{"compound": "FeGaO3", "space_group": "R32", "system": "at 4 GPa", "method": "DFT-PBEsol", "net spin moment [μ_B/atom]": 0.0, "lab value": "FeGaO3 (orthorhombic Pc2_1n, Pna21) at ambient pressure: saturation moment per atom = 0.09 μB (ceramic, 5 K, vibrating sample magnetometry)"}
{"compound": "Pd2InBi", "space_group": "Pmn21, #31", "method": "PET-OMAD-S (machine-learned potential)", "remark": "without LO-TO splitting", "highest optical phonon frequency at Γ [cm^-1]": 178}
{"compound": "SnPt2Te6", "space_group": "P-3m1, #164", "system": "-0.8% [0001] uniaxial strain", "method": "PBE+D3(BJ)", "density of states within about 0.2 eV of the Fermi energy [states/eV per atom]": 0.446, "ΔE vs. the undeformed cell [meV/atom]": 0.226, "tension-positive uniaxial stress [GPa]": -0.439}
{"compound": "LT-TiPtGe", "system": "-1% (111) biaxial strain", "method": "DFT-HSE06", "remark": "doubtful: it includes the strain energy of another functional's geometry", "ΔE vs. the undeformed cell [meV/atom]": 4.808}